compound & space group & case & method & remark & result & measured \\
\hline
TaMg$_2$Cu$_3$O$_6$ & C2/m & - & the study of doping limits (r²SCAN, against HSE06's band edges) & - & p-type doping limit above the valence-band top -0.40 eV; n-type doping limit below the conduction-band bottom 1.33 eV & - \\
Cu4Zn2Sc2S7 & R3m & - & PBEsol & - & formation energy -0.94 eV per atom & - \\
Ti3Mo2Ga3 & P63/mcm & - & r2SCAN & - & magnetic moment 0.00 μB per atom & - \\
Ni$_2$La$_3$B$_2$N$_3$ & I4/mmm & - & r2SCAN & - & volume 14.1 Å³ per atom & volume = 14.38 Å³/atom (diffraction) \\
CdZnS2 & I-42d & - & r²SCAN+rVV10 & - & magnetic moment 0.00 μB per atom & - \\
ThTeI$_2$ & C2/m & - & r²SCAN+D4 & - & density 6.72 g/cm³; energy above competing phases 1 meV/atom & - \\
IrTeI & P3m1 & - & vdW-DF-cx & - & magnetic moment 0.00 μB per atom & - \\
triclinic NbRbO$_3$(100) slab & - & - & r²SCAN+rVV10 & - & surface energy 0.31 J/m² & - \\
Rh$_2$RbAs$_2$(001) slab & I4/mmm & another cut & PBE & - & surface energy 0.42 J/m² & - \\
AlBe$_4$LiN$_4$ & C2/m & - & r2SCAN & - & calculated band gap 4.93 eV & - \\
rhombohedral perovskite CsGeBr$_3$ & - & - & r²SCAN+rVV10 & - & formation energy -1.24 eV per atom & - \\
SnS, doped with 10^17 cm⁻³ Na, grown at 300 °C with anion share 1 & - & - & VASP (PBEsol with hybrid band edges) & an upper limit & log10 of the compensating charge per cm³ 12 & - \\
BiPbTlPd & Cmc2$_1$ & no spin & r²SCAN+rVV10 & - & formation energy -0.13 eV per atom & - \\
As-doped ZnTe (10^18.2 cm⁻³) grown at 690 °C with an anion share of 0.2 & - & - & VASP (PBEsol with hybrid band edges) & - & log10 of the holes per cm³ 18.02; acceptor level 0.0495 eV; supersaturation -0.262 eV & - \\
TiCu$_2$F$_6$ & P$\bar{3}$1m & - & r²SCAN+rVV10 & - & density-of-states mass of the electrons 15.38 mₑ; electron mass in the lightest direction 6.82 mₑ; electron mass in the heaviest direction 15.23 mₑ; electrons' distance to the next band at their edge 0.14 eV; density-of-states mass of the holes 39.11 mₑ; hole mass in the lightest direction 14.20 mₑ & - \\
Zn(OH)2 & Cmc21 & - & an optimally tuned hybrid (PBE-based, with a spin-orbit correction) & - & calculated excess of the least direct gap over the band gap, by the optimally tuned hybrid 0.04 eV & - \\
Cu$_3$Br$_2$Cl & C2/m & - & r²SCAN+rVV10 & - & volume 20.8 Å³ per atom & - \\
InSr$_2$N & Cmcm & - & r2SCAN & - & volume 26.1 Å³ per atom & - \\
Ag$_4$Ba$_3$S$_5$ & P6$_3$/mmc & - & r²SCAN+rVV10 & - & volume 25.1 Å³ per atom & - \\
GaN: the GaN(10−10) surface with 1 O and 3 H added, structure 7beba7 & - & - & our DFT code (PBEsol) & - & energy from the start -0.52 eV & - \\
ZnCaSe$_2$(112) slab & P$\bar{4}$m2 & - & r²SCAN+rVV10 & perhaps lowered by a distortion & surface energy 0.16 J/m² & - \\
TiN: the TiN(001) surface with 3 O added, structure 382420 & - & - & r2SCAN & - & energy from the start -0.79 eV & - \\
Ag(100)|ZnO|NiO|MgO at −0.3% strain & - & - & our DFT code (PBE) & - & work function 3.35 eV; ordering energy 204 meV; work of separation 0.392 J/m² & - \\
TaV2SbO10 & P21/c & start: r²SCAN & GW (G0W0 from r²SCAN) & - & calculated band gap 4.60 eV & - \\
rhodium Σ5(310) tilt boundary with hafnium and zirconium impurities & - & - & our DFT code (PBE) & - & boundary energy 0.461 J/m²; segregation energy -0.665 eV per solute; embrittling potency -0.263 eV per solute & - \\
Si$_4$BAsO$_{12}$ & P1 & - & r2SCAN & - & magnetic moment 0.00 μB per atom & - \\
AlMgLaS$_4$ & Ama2 & - & a hybrid's calculation of manganese's light (HSE06 ΔSCF on r²SCAN+U's structure, scaled to measurement) & - & energy of Mn²⁺'s emission 1.81 eV & - \\
Lu2HgS4 & P2/c & - & r²SCAN+rVV10 & - & magnetic moment 0.00 μB per atom & - \\
4-fold vacancy in polar HfO$_2$ (Δμ(O) = −4.15 eV) & - & - & HSE06 & - & relaxation energy of the first electron 1.36 eV; binding energy 0.000 eV & - \\
CaAcSi & P63/mmc & - & r2SCAN & - & calculated band gap 0.00 eV & - \\
AgBiSCl2 & Cmcm & - & DD-RSH-CAM with spin-orbit coupling & - & calculated band gap 2.12 eV & - \\
Cd$_2$Cs$_{10}$O$_7$ & P$\bar{1}$ & - & r2SCAN & - & density 4.92 g/cm³; energy above competing phases 11 meV/atom; cohesive energy 2.70 eV/atom & - \\